First-principles data

Ta2Co3Al3 [#99] by MACE-MPA-0 (machine-learned potential) => atomic volume 13.9 A^3/atom
Zr2MnHg [#123], pressure: 7.5 GPa by HSE06 => atomic volume 18.0 A^3/atom
FeIrMnGa [#216] by r2SCAN => atomic volume 13.5 A^3/atom
SnSe2 [R-3m] by LDA => atomic volume 24.8 A^3/atom; vs experiment: SnSe2 (P-3m1): volume = 25.74 Å³/atom (diffraction)
Cr3Co [#223] by PET-OMat-S (machine-learned potential) => atomic volume 11.2 A^3/atom
AuGaGeSe4 [#82] by HSE06 => atomic volume 25.1 A^3/atom
MoRu8 [#139] by PET-MAD-S 1.6 (machine-learned potential) => atomic volume 13.8 A^3/atom
Ta5Mn4Ni [#123] by HISS => atomic volume 14.2 A^3/atom
ZrRuFeSi [#216] by PBEsol => atomic volume 13.7 A^3/atom
CaMgSb2 [#139] by SG4 => atomic volume 26.4 A^3/atom
CaTiN2 [#59] by PET-OMat-S (machine-learned potential) => atomic volume 13.6 A^3/atom; vs experiment: volume = 13.41 Å³/atom (293 K, diffraction)
Cs2ReF6 (cesium hexafluororhenate(IV)) [#164] by r2SCAN => atomic volume 18.8 A^3/atom